Calculated properties

When potassium sodium cerium selenide (KNaCeSe$_3$) [P2$_1$/m, monoclinic] is calculated with r²SCAN+rVV10, the density-of-states mass of conduction electrons is 37 m0, the effective density of states at the conduction band edge at 300 K is 5.7e+21 cm^-3, the gap to the next-higher conduction band is 0.00 eV, the m$_h$* is 3.4 m0, the hole DOS mass m$_{dh}$ is 7.0 m0 and the VB effective density of states at 300 K is 4.7e+20 cm^-3.
We ran DFT-HSE06 on sodium lanthanum actinium sulfide (Na$_3$LaAc$_2$S$_6$) [C2/m, monoclinic] and found that its calculated direct gap E$_g$^dir is 3.64 eV, its calculated band-gap energy (incl. SOC) is 3.49 eV and its calculated spin-orbit-corrected direct band-gap energy is 3.62 eV.
When the Ca-Ag-In compound Ca$_3$AgIn$_{12}$ [P4/mmm, tetragonal] is calculated with DFT-r2SCAN, the unscreened Drude plasma energy is 6.16 eV, the lowest principal unscreened plasma frequency is 5.20 eV, the energy of the lowest plasmon mode is 11.40 eV, the localised surface plasmon Q factor (−ε$_1$/ε$_2$) for 633 nm light is 1.6, the solar absorptivity of the opaque material is 17 % and the light transmittance τ$_v$ of a 10 nm layer is 20 %.
When the Sm-Pd-Pb compound Sm$_2$Pd$_2$Pb [P4/mbm, tetragonal] is calculated with DFT-r2SCAN, the real part of the dielectric constant at a wavelength of 633 nm is 1.1 and the Im(ε) at 633 nm is 16.
We ran DFT-r2SCAN on the Sr-Mg-Al-Sn compound Sr$_2$Mg$_3$AlSn$_4$ [P$\bar{4}$m2, tetragonal] and found that its electric field gradient V$_{zz}$ at Sr is 0.76 ×10²¹ V/m², its Sr quadrupolar asymmetry parameter η$_Q$ is 0.78, its size of the Sr NMR quadrupolar coupling C$_Q$ is 5.62 MHz, its highest nuclear quadrupole resonance frequency of strontium is 0.888 MHz, its electric field gradient V$_{zz}$ at Al is -0.75 ×10²¹ V/m² and its Al quadrupolar asymmetry parameter η$_Q$ is 0.00.
When CaY2Ge2 [P4/mbm] is calculated with DFT-r2SCAN, the heat of formation is -0.84 eV atom⁻¹.
We ran DFT-r2SCAN on palladium sulfide (Pd$_3$S$_2$) [R32, rhombohedral] and found that its bulk elastic modulus is 113 GPa.
We ran DFT-r2SCAN on barium magnesium silicide (BaMg$_4$Si$_2$) [Cmmm, orthorhombic] and found that its average volume of barium atoms by Bader partitioning is 27.0 Å^3, its average volume of magnesium atoms by Bader partitioning is 14.8 Å^3 and its average volume of silicon atoms by Bader partitioning is 39.9 Å^3.
When the Hf-Ti-Nb compound HfTiNb$_4$ [P$\bar{1}$, triclinic] is calculated with DFT-r2SCAN, the CIE L* is 80, the a* is 4, the CIE b* is 4 and the CIELAB chroma C* is 5.
When Ba2Sr5Sb3O2 [I4/mmm] is calculated with r²SCAN+rVV10, the average volume of barium atoms by Bader partitioning is 32.6 Å^3, the average volume of strontium atoms by Bader partitioning is 19.6 Å^3, the average volume of antimony atoms by Bader partitioning is 54.7 Å^3 and the average volume of oxygen atoms by Bader partitioning is 17.3 Å^3.
When the Ca-Pd-In compound CaPd$_2$In$_7$ [I4/mmm, tetragonal] is calculated with DFT-r2SCAN, the unscreened Drude plasma energy is 5.69 eV, the lowest principal unscreened plasma frequency is 5.07 eV, the energy of the lowest plasmon mode is 11.58 eV, the localised surface plasmon Q factor (−ε$_1$/ε$_2$) for 633 nm light is 0.69, the solar absorptivity of the opaque material is 26 % and the light transmittance τ$_v$ of a 10 nm layer is 19 %.
When MgS [R3m] is calculated with DFT-r2SCAN, the G is 21.2 GPa, the modulus of elasticity in tension is 56.8 GPa, the Poisson coefficient is 0.34, the mass density is 2.06 g cm⁻³, the hydrostatic bulk modulus is 59.8 GPa and the A^U is 0.40. As measured, MgS (Fm-3m) has a bulk modulus of 78.9 GPa (powder, high-pressure equation of state). As measured, MgS (cubic, Fm-3m) has a density of 2.68 g/cm³ (theoretical density).
When the Fe-Pd-Pt compound Fe$_4$Pd$_4$Pt [I4/mmm, tetragonal] is calculated with DFT-r2SCAN, the unscreened Drude plasma energy is 5.69 eV, the localised surface plasmon Q factor (−ε$_1$/ε$_2$) for 633 nm light is 0.20, the solar absorptivity of the opaque material is 34 %, the light transmittance τ$_v$ of a 10 nm layer is 17 %, the width of the hyperbolic frequency range is 0.00 eV and the mean imaginary part of the interband dielectric function from 800 to 2500 nm is 35.
When yttrium rhodium phosphide (YRh$_3$P) [I4mm, tetragonal] is calculated with DFT-r2SCAN, the wavelength of the reflectance dip is 560 nm and the R$_{min}$ at the reflectivity dip is 55 %.
We ran r²SCAN+rVV10 on KLiHg2Cl6 [R-3] and found that its heat of formation is -1.37 eV atom⁻¹.
We ran DFT-r2SCAN on Ca3Zn3In [C2/m] and found that its unscreened Drude plasma energy is 3.52 eV, its lowest principal unscreened plasma frequency is 2.79 eV, its energy of the lowest plasmon mode is 10.83 eV, its localised surface plasmon Q factor (−ε$_1$/ε$_2$) for 633 nm light is 0.95, its solar absorptivity of the opaque material is 32 % and its light transmittance τ$_v$ of a 10 nm layer is 39 %.